Y3PtZn3Si2, (10-10) film, about 12 Å thick (on the ordered crystal's own axes), with Lu for the outermost Y | HSE12 | WF: 3.2 eV
Ag1 Rh2 Sn2, (100)-oriented slab, thickness ≈ 11 Å, indices referred to the ordered cell | HSE06 | WF: 4.4 eV
Heusler ScNi₂Ga, (110) surface plane, t_film = 10.5 Å | LDA | WF: 4.1 eV
titanium monosilicide (TiSi) [Cmmm], (010) surface plane, t_film = 12.4 Å | LDA | WF: 3.8 eV
Ni1 Ru3 Y4, (100)-oriented slab, ~7 Å thick ({110} of the parent cubic lattice), outermost Ni replaced by Pt | rev-vdW-DF2 | WF: 4.1 eV
Pt5Ni [P-62m], (10-10) surface, 8.1 Å film | HISS (remark: doubtful) | WF: 5.0 eV
Pt2Au [P-3m1], (0001) surface, 7.0 Å film | rVV10+SOC | WF: 6.1 eV
Sc2 Se1 Si1 [R-3m], (10-10) surface plane, t_film = 10.9 Å | PBEsol | WF: 3.7 eV
BaIr2 [P4332], (001) surface, 10.0 Å film | LDA | WF: 2.8 eV
In2 Li3 [R-3m], (10-11) surface plane, t_film = 11.7 Å | AM05 | WF: 2.9 eV
Ba2 S2 Se2 Ta1 [I4/mmm], (100) surface plane, t_film = 11.9 Å | r2SCAN | WF: 3.3 eV
Co3 Zn1 [R-3m], (11-20) surface plane, t_film = 6.3 Å | PBEsol | WF: 4.4 eV
As1 La2 Pd2 Si1 [P-6m2], (11-20) surface plane, t_film = 8.6 Å | r²SCAN+SOC | WF: 3.8 eV
Al5 Nb1 Ti2 [I4/mmm], (100) surface plane, t_film = 3.9 Å | r2SCAN | WF: 4.3 eV
Ag1 F5 K1, (100)-oriented slab, thickness ≈ 13 Å, indices referred to the ordered cell | PBEsol | WF: 8.6 eV
CaIrIn4 [Pmma], (001) surface, 22.3 Å film | r²SCAN+SOC | WF: 3.5 eV
MnP-type iridium monosilicide, (110) surface plane, t_film = 8.4 Å | HSE06 | WF: 4.9 eV; vs observed: IrSi (Pnma): work function 5.08 eV (photoemission in UHV)
Pd4 Ti4 Zn1 [I4/mmm], (001) surface plane, t_film = 5.7 Å | r²SCAN+SOC | WF: 4.0 eV
As1 Ba2 [I4/mmm], (100) surface plane, t_film = 12.3 Å | HSE06 | WF: 2.2 eV
Rh3 V1 [P6₃/mmc], (0001) surface plane, t_film = 8.5 Å | HSE06 | WF: 5.1 eV
Os1 Ru1 Te4 [P2/m], (110) surface plane, t_film = 6.4 Å | HSE06 (remark: doubtful) | WF: 4.6 eV
In1 Mg2 Y3 [P-3m1], (11-20) surface plane, t_film = 10.6 Å | SOGGA | WF: 3.7 eV
Cu1 Ru2 Sc3 [P4/mmm], (110) surface plane, t_film = 9.1 Å | vdW-DF-C09 | WF: 3.6 eV
C3 Ti2 V2 [C2/m], (010) surface plane, t_film = 7.5 Å | r2SCAN | WF: 3.4 eV
Al1 Au1 [P6₃/mcm], (0001) surface plane, t_film = 9.5 Å | PBEsol | WF: 4.7 eV
Si2C [I-4m2], (100) surface, 4.9 Å film | MS0 | WF: 5.1 eV
Au2 Cu2 Pd1 Zn2, (001)-oriented slab, ≈12-Å-thick layer with the outermost Au substituted by Ag, indices in the ordered crystal's lattice basis | PBEsol | WF: 4.0 eV
Ba2 Cu1 P1 Pd6 [R-3m], (11-20) surface plane, t_film = 10.2 Å | PBEsol | WF: 3.8 eV
Co4 Zn1 [I4/m], (110) surface plane, t_film = 7.8 Å | r2SCAN | WF: 4.4 eV
F2 O1 Re1, isolated sheet | r²SCAN+rVV10 | WF: 7.2 eV
Co3 Rh2 [I4/mmm], (101) surface plane, t_film = 7.7 Å | PBEsol | WF: 4.7 eV
Pt8 Ta1 [I4/mmm], (001) surface plane, t_film = 5.9 Å | HISS | WF: 5.4 eV